Simulation summary

Within MS0, Ta4ON in I-4m2 is found to have a volume of 13 Å³ per atom.

intermetallic ZnZr3 in Pmmn was studied in SCAN (remark: doubtful: it includes the strain energy of another functional's geometry), where its energy of formation equals -0.1 eV per atom.

Zn4HgTe5 (zinc mercury telluride) in R3m was studied in r2SCAN+D3(BJ)-ATM (remark: doubtful: it includes the strain energy of another functional's geometry), where its energy of formation equals -0.5 eV per atom.

Within optB86b-vdW, intermetallic V2Ni in Fmmm is found to have an energy of formation of -0.1 eV per atom.

LiSrCuF6 (lithium strontium copper fluoride) in P312 was studied in LDA, where its lowest optical phonon at the zone centre (negative if imaginary) equals 54.44 cm⁻¹.

Within r²SCAN, intermetallic Mg3AgCu2 in P4/mmm is found to have a volume of 16 Å³ per atom.

Within BEEF-vdW, Cu5Ge (copper germanide) in C2/m is found to have a density of states within about 0.2 eV of the Fermi level of 0.318 states/eV per atom.

Within LDA, PdGa2F6 (palladium gallium fluoride) in Fm-3m is found to have a bulk modulus of 38 GPa.

Cs2NaGaF6 (cesium sodium gallium fluoride) in Fm-3m was studied in GAM, where its volume equals 17 Å³ per atom.

intermetallic Ta3Au in P4/mmm was studied in SevenNet-0 (machine-learned potential) (remark: doubtful: it relaxed to a cell whose proportions differ from the given one's by over 8%), where its volume equals 18 Å³ per atom. In experiments on Ta3Au (Pm-3n), the volume is 17.78 Å³/atom (diffraction).

Within N12, intermetallic Ta2Pt in I4/mmm (remark: without LO-TO splitting) is found to have a top optical phonon of 170 cm⁻¹.

Ca2OTe in I-42d was studied in GGA-PBEsol (remark: doubtful: the cell is unstable against strain in DFT), where its elastic constant C11 equals 115.3 GPa, its elastic constant C12 equals 40.60 GPa, its elastic constant C13 equals 32.80 GPa, its elastic constant C33 equals 43.90 GPa and its elastic constant C44 equals 21.83 GPa.

CsGeO6I in P312 was studied in MS0, where its volume equals 17 Å³ per atom.

Within EAM (force field), intermetallic WMo7 in I4/mmm (remark: without LO-TO splitting) is found to have a top optical phonon of 278 cm⁻¹.

Within HLE17, ScAl4P5 (scandium aluminum phosphide) in I-4 (remark: doubtful) is found to have a mean electron mass of 1.39 electron masses.

intermetallic Mg3PtZn2 in P4/mmm (cell parameters taken from Mg3PtAu2) was studied in r²SCAN, where its resistivity times mean free path, ρλ (along c) equals 10.88 10⁻¹⁶ Ω m².

SrPdBi2O6 (strontium palladium bismuth oxide) in R3 was studied in BEEF-vdW (remark: doubtful), where its hole mass (harmonic mean over directions) equals 6.717 m_e.

Within optB86b-vdW, MnCoSe2 (manganese cobalt selenide) in P-4m2 (remark: doubtful) is found to have a net moment of 0.3 μB per atom.

CaPt2B2C in I4/mmm was studied in PET-OMat-S (machine-learned potential), where its elastic constant C44 equals 52.44 GPa, its Poisson's ratio (Hill average) equals 0.324, its longitudinal speed of sound in a polycrystal equals 5.355 km/s, its transverse speed of sound in a polycrystal equals 2.730 km/s and its elastic Debye temperature equals 386.8 K.

Within TM, Mg3Zn2Se2Te3 in R3m is found to have a mean electron mass of 0.19 electron masses.

Within r2SCAN+rVV10, intermetallic Ti4TaCu3 in P4/mmm is found to have an energy of formation of 0.0 eV per atom.

SnPbSi (tin lead silicide) in P-3m1 was studied in LDA, where its density of states within about 0.2 eV of the Fermi level equals 0.257 states/eV per atom, its shear modulus (Hill average) equals 15.40 GPa, its Young's modulus (Hill average) equals 41.39 GPa, its elastic constant C11 equals 59.94 GPa, its elastic constant C12 equals 36.24 GPa and its elastic constant C13 equals 30.58 GPa.

Within HSE, SrZnCuGe2 (strontium zinc copper germanide) in I-4m2 is found to have a volume of 20 Å³ per atom.

K2CdCl4 (potassium cadmium chloride) in C2/m was studied in r²SCAN, where its highest zone-centre vibration of the computed cell equals 238.6 cm⁻¹.